MgZnO2 (space group P4/mmm), (110) surface, 4.3 Å film by PBE0@PBE => calculated direct gap E_g,dir 4.716 eV [observed: MgZnO2 (alloy, P63mc): band gap 4.5 eV (film)]
Td-tantalum iridium telluride, 2D sheet, 2 layers by PET-OMAD-S+D3(BJ) (machine-learned potential) => energy of cleavage 1.01 J m⁻²
cobalt, (0001) thin film, about 10 Å thick, with Cu for the outermost Co by GGA-PBEsol => density of electronic states g(E) within roughly 0.2 eV on either side of the Fermi level 0.853 states/eV per atom, near-E_F spin polarization -59.69 %, maximum local spin moment 1.702 μ_B
orthorhombic CoPtSi₂ (space group No. 26), (0 1 0)-oriented surface, 5.9 Å film by GGA-PBE (remark: doubtful: it includes the strain energy of another functional's geometry) => specific surface energy 2.15 J m⁻²